Calculated properties

1. RuAgCo2Al4 (I4/mmm): DFT-PBEsol elastic constant C33 227.9 GPa, elastic constant C44 113.2 GPa, Poisson's ratio (Hill average) 0.275, longitudinal speed of sound in a polycrystal 6.564 km/s, transverse speed of sound in a polycrystal 3.657 km/s, elastic Debye temperature 518.8 K
2. ScSb2O4Cl (P4/mmm), on the lattice of LuSb2O4Cl: DFT-r2SCAN elastic constant C33 85.38 GPa, elastic constant C44 22.74 GPa, Poisson's ratio (Hill average) 0.253, longitudinal speed of sound in a polycrystal 5.025 km/s, transverse speed of sound in a polycrystal 2.890 km/s, elastic Debye temperature 384.8 K
3. rhombohedral Ca2AgPt3 (#166): DFT-PBEsol elastic constant C33 205.6 GPa, elastic constant C44 43.81 GPa, Poisson's ratio (Hill average) 0.309, longitudinal speed of sound in a polycrystal 4.222 km/s, transverse speed of sound in a polycrystal 2.218 km/s, elastic Debye temperature 277.5 K
4. trigonal Al3B3Sb4As2 (#156): DFT-r2SCAN elastic constant C33 187.9 GPa, elastic constant C44 41.02 GPa, Poisson's ratio (Hill average) 0.244, Vickers hardness (empirical estimate) 7.017 GPa, longitudinal speed of sound in a polycrystal 5.370 km/s, transverse speed of sound in a polycrystal 3.126 km/s
5. rhombohedral MgLu2SiO6 (#148): DFT-PBEsol elastic constant C33 302.6 GPa, elastic constant C44 58.44 GPa, Poisson's ratio (Hill average) 0.297, longitudinal speed of sound in a polycrystal 5.603 km/s, transverse speed of sound in a polycrystal 3.013 km/s, elastic Debye temperature 463.4 K
6. tetragonal LaCo2Zn2 (#139): DFT-PBEsol elastic constant C33 169.7 GPa, elastic constant C44 36.31 GPa, Poisson's ratio (Hill average) 0.364, longitudinal speed of sound in a polycrystal 4.366 km/s, transverse speed of sound in a polycrystal 2.019 km/s, elastic Debye temperature 267.5 K
7. tetragonal ZnLuAlSe4 (#82): DFT-PBEsol elastic constant C33 22.15 GPa, elastic constant C44 19.20 GPa, Poisson's ratio (Hill average) 0.350, longitudinal speed of sound in a polycrystal 2.517 km/s, transverse speed of sound in a polycrystal 1.208 km/s, elastic Debye temperature 135.9 K
8. tetragonal TiAgGe2 (#129): DFT-PBEsol elastic constant C33 172.2 GPa, elastic constant C44 65.17 GPa, Poisson's ratio (Hill average) 0.286, longitudinal speed of sound in a polycrystal 5.098 km/s, transverse speed of sound in a polycrystal 2.793 km/s, elastic Debye temperature 366.9 K
9. RuIrNi2Cu8 (I4/mmm): DFT-r2SCAN elastic constant C33 219.3 GPa, elastic constant C44 110.0 GPa, Poisson's ratio (Hill average) 0.351, longitudinal speed of sound in a polycrystal 5.145 km/s, transverse speed of sound in a polycrystal 2.465 km/s, elastic Debye temperature 362.8 K
10. SnGeO4 (I-4m2): DFT-r2SCAN elastic constant C33 248.3 GPa, elastic constant C44 61.76 GPa, Poisson's ratio (Hill average) 0.328, longitudinal speed of sound in a polycrystal 6.782 km/s, transverse speed of sound in a polycrystal 3.431 km/s, elastic Debye temperature 500.3 K
11. hexagonal PtBi (#194), in the PtSb lattice: DFT-PBEsol elastic constant C33 287.1 GPa, elastic constant C44 58.58 GPa, Poisson's ratio (Hill average) 0.411, longitudinal speed of sound in a polycrystal 3.827 km/s, transverse speed of sound in a polycrystal 1.486 km/s, elastic Debye temperature 183.0 K; vs observed: PtBi (P63/mmc): Debye temperature = 158 K (from the low-temperature heat capacity, on a single crystal)
12. ScZrNi4Al2 (P-6m2): DFT-r2SCAN elastic constant C33 199.4 GPa, elastic constant C44 51.93 GPa, Poisson's ratio (Hill average) 0.331, longitudinal speed of sound in a polycrystal 5.929 km/s, transverse speed of sound in a polycrystal 2.981 km/s, elastic Debye temperature 408.9 K
13. tetragonal PdCuSn4 (#123): DFT-PBEsol elastic constant C33 125.5 GPa, elastic constant C44 12.98 GPa, Poisson's ratio (Hill average) 0.402, longitudinal speed of sound in a polycrystal 3.641 km/s, transverse speed of sound in a polycrystal 1.474 km/s, elastic Debye temperature 177.2 K
14. NbRh3 (P63/mmc): DFT-HSE06 elastic constant C33 551.8 GPa, elastic constant C44 129.4 GPa, Poisson's ratio (Hill average) 0.279, longitudinal speed of sound in a polycrystal 6.439 km/s, transverse speed of sound in a polycrystal 3.565 km/s, elastic Debye temperature 488.2 K
15. rhombohedral Ti3MoC4 (#166): DFT-r2SCAN elastic constant C33 543.5 GPa, elastic constant C44 210.9 GPa, Poisson's ratio (Hill average) 0.207, longitudinal speed of sound in a polycrystal 9.789 km/s, transverse speed of sound in a polycrystal 5.949 km/s, elastic Debye temperature 903.6 K
16. Ni3Al (I4/mmm): DFT-HSE06 elastic constant C33 214.4 GPa, elastic constant C44 135.0 GPa, Poisson's ratio (Hill average) 0.343, longitudinal speed of sound in a polycrystal 6.087 km/s, transverse speed of sound in a polycrystal 2.978 km/s, elastic Debye temperature 447.8 K; vs observed: Ni3Al (Pm-3m): Debye temperature = 391 K (calorimetric, specific heat); Ni3Al (cubic L12, Pm-3m): Poisson's ratio = 0.305 (ceramic, 300 K)